SnZnCu2S4 (space group Ama2, No. 40) | MACE-MPA-0 (machine-learned potential) | volume: 20.4 Å³/atom; vs expt.: SnZnCu2S4 (I-4): volume 20.02 Å³/atom (293 K, diffraction)
CsGeTaS5 (space group P-1, No. 2), under 1 GPa | PBEsol | hole mass (harmonic mean over directions): 0.622 m_e
CuLiRbAs (space group P2_1/m, No. 11), biaxially strained by +2% in the (001) plane | DSH | theoretical band gap: 1.70 eV
CdHg2ZnTe4 (space group I-4) | MACE-MPA-0 (machine-learned potential) | elastic constant C44: 21.22 GPa | Poisson's ratio (Hill average): 0.322 | longitudinal speed of sound in a polycrystal: 2.944 km/s | transverse speed of sound in a polycrystal: 1.508 km/s | elastic Debye temperature: 153.8 K